DFT results

- CoHPO$_{3}$·H$_{2}$O [Pca2$_{1}$, orthorhombic]: HSE06 hybrid DFT calculated band gap 4.6 eV
- Hf$_{4}$Bi$_{3}$Te [P4mm, tetragonal]: r2SCAN+rVV10 magnetic moment 0.0 μB per atom
- PbFe$_{2}$O(PO$_{4}$)$_{2}$ [Pmc2$_{1}$, orthorhombic]: r2SCAN+U magnetic moment 0.0 μB per atom
- Ge$_{3}$Se$_{4}$ [R$\bar{3}$m, rhombohedral]: r2SCAN+rVV10 formation energy -0.2 eV per atom
- LiCuCl$_{4}$ [P2$_{1}$/c, monoclinic]: r2SCAN+rVV10 density 2.90 g/cm³, energy above competing phases 46 meV/atom, cohesive energy 2.92 eV/atom
- La$_{4}$PtSe$_{3}$ [Cmmm, orthorhombic]: r2SCAN+rVV10 shear modulus 32 GPa, Young's modulus 84 GPa
- Hf2AlC MAX phase [P63/mmc]: DFT (PBEsol) volume 16 Å³ per atom
- Ba$_{8}$Mn$_{8}$O$_{21}$ [Pm, monoclinic]: r2SCAN meta-GGA largest atomic moment 3.02 μB, magnetisation 0.00 T, lead of parallel spins over the best other order -120 meV per magnetic atom
- NiGaSn [F$\bar{4}$3m, cubic]: r2SCAN meta-GGA mean linear thermal expansion at 300 K in the full quasi-harmonic approximation by r2SCAN 16.0 10⁻⁶/K, share of the positive part of the expansion at 300 K that modes with a negative Grüneisen parameter cancel, by r2SCAN 0.00 %
- Ba$_{3}$Ti$_{2}$O$_{7}$ [I4/mmm, tetragonal]: r2SCAN meta-GGA mean surface energy of the equilibrium shape 0.67 J/m², share of the equilibrium shape on its main form of face 53 %, flatness of the equilibrium shape 2.161, elongation of the equilibrium shape 1, sphericity of the equilibrium shape 0.80, formation energy of a 5 nm particle -3.241 eV per atom
- RuPt8 [I4/mmm]: r2SCAN meta-GGA largest atomic moment 2.15 μB, magnetisation 0.47 T, size of the spin polarisation at Fermi level 1 %, lead of parallel spins over the best other order 70 meV per magnetic atom
- La$_{7}$PtNb$_{24}$O$_{72}$ [P1, triclinic]: r2SCAN meta-GGA volume 14 Å³ per atom
- Ca$_{2}$GeO$_{4}$ [Pbam, orthorhombic], (1 1 1) facet: r2SCAN+rVV10 (remark: about 1.6 eV more on a face of like energy) semilocal electron affinity 2.09 eV, semilocal ionisation energy 5.54 eV
- Zr3WN6 [Ia-3]: HSE06 hybrid DFT calculated least direct gap 1.87 eV, calculated band gap with spin-orbit coupling 1.83 eV
- Heusler Rh$_{2}$MnSn [Fm$\bar{3}$m, cubic]: r2SCAN meta-GGA magnetisation 0.96 T, size of the spin polarisation at Fermi level 64 %, lead of parallel spins over the best other order 60 meV per magnetic atom; vs expt.: saturation moment per atom = 0.775 μB (L21, spontaneous magnetisation at 4.2 or 5 K)
- Ni$_{3}$IrGe$_{4}$ [Pm, monoclinic]: r2SCAN meta-GGA formation energy -0.3 eV per atom
- Mg$_{4}$Sb$_{2}$O$_{9}$ [P$\bar{1}$, triclinic]: HSE06 hybrid DFT calculated band gap 4.2 eV
- Sc$_{3}$GaO$_{6}$ [Ia$\bar{3}$, cubic]: DFT (PBEsol) density 4.41 g/cm³
- Ag$_{2}$SiTe$_{3}$ [Imm2, orthorhombic], (0 1 0) facet: r2SCAN meta-GGA adsorption energy of H by r2SCAN 0.53 eV, adsorption energy of CH3 by r2SCAN 1.20 eV, adsorption energy of H less that of CH3 by r2SCAN -0.67 eV
- Mn$_{10}$Sn$_{3}$Si$_{3}$ [P$\bar{6}$2m, hexagonal], (10$\bar{1}$2) facet: r2SCAN meta-GGA surface energy 0.9 J/m²
- Sc5Te8 [C2/m]: r2SCAN meta-GGA surface energy of the lowest termination of the easiest face 0.28 J/m²
- Re [Im-3m]: r2SCAN meta-GGA formation energy 0.3 eV per atom
- Ba$_{15}$SrZr$_{12}$Ti$_{4}$O$_{48}$ [Cm, monoclinic]: r2SCANh calculated band gap 4.1 eV
- V$_{2}$Fe$_{3}$Pt$_{3}$ [Pmmm, orthorhombic]: r2SCAN meta-GGA magnetic moment 0.5 μB per atom
- CaTiO$_{3}$ [R$\bar{3}$, rhombohedral]: r2SCAN+rVV10 bulk modulus 154 GPa; vs expt.: CaTiO3 (orthorhombic perovskite, Pnma): bulk modulus = 170.9 GPa (single crystal, single-crystal XRD equation of state)
- SrTcP [P4/nmm, tetragonal]: r2SCAN+rVV10 (remark: the magnetic order is undecided) largest atomic moment 0.28 μB, magnetisation 0.08 T, size of the spin polarisation at Fermi level 0.00 %, lead of parallel spins over the best other order 3 meV per magnetic atom
- Mg$_{2}$IrCu$_{3}$ [R$\bar{3}$m, rhombohedral], (21$\bar{3}$1) facet: DFT (PBEsol) surface energy 1.6 J/m²
- Al$_{2}$CO [R$\bar{3}$m, rhombohedral]: evGW0 calculated band gap 2.4 eV
- Y$_{2}$Mo$_{3}$O$_{12}$ [Pba2, orthorhombic]: HSE06 hybrid DFT calculated least direct gap 5.05 eV
- Y$_{15}$Ag$_{16}$SbSe$_{32}$ [P1, triclinic], (1 1 $\bar{1}$) facet: DFT (PBEsol) surface energy 0.5 J/m²
- Li3UO4 [I4/mmm], gap: HSE06, wavelength: 589, thickness: 500: r2SCAN with independent particles and HSE06's gap absorption coefficient at 589 nm 0.00 per μm, limiting solar efficiency of a film 500 nm thick 0.0 %, electronic permittivity by independent particles 3.63, Abbe number 45.5
- Ba$_{2}$Pt$_{3}$Ga$_{5}$ [Ibam, orthorhombic], (0 1 0) facet: r2SCAN meta-GGA adsorption energy of H by r2SCAN -0.22 eV, adsorption energy of O by r2SCAN -1.16 eV, adsorption energy of H less that of O by r2SCAN 0.94 eV